Calculated properties

Q: What does PBEsol give for monoclinic BiSb [P2/c]?
A: The atomic volume is 32 A^3/atom.

Q: What does PET-MAD-S 1.6 (machine-learned potential) give for orthorhombic Sr2Ti2O3Se3 [Cmmm]?
A: The atomic volume is 18 A^3/atom.

Task: estimate the PBE result for AlZrCN [P4/mmm] (+1.5% biaxial strain in the (001) plane).
Answer: DOS within ~0.2 eV of EF 0.250 states/eV per atom, energy difference ΔE with respect to the unstrained lattice 7.215 meV/atom and mean biaxial stress (tension positive) 6.656 GPa

Q: What does GFN1-xTB (tight binding) give for cubic BN (-1.6% biaxial strain in the (001) plane)?
A: The atomic volume is 6 A^3/atom.
When unstrained BN (F-43m) is measured, the volume is 5.91 Å³/atom (diffraction).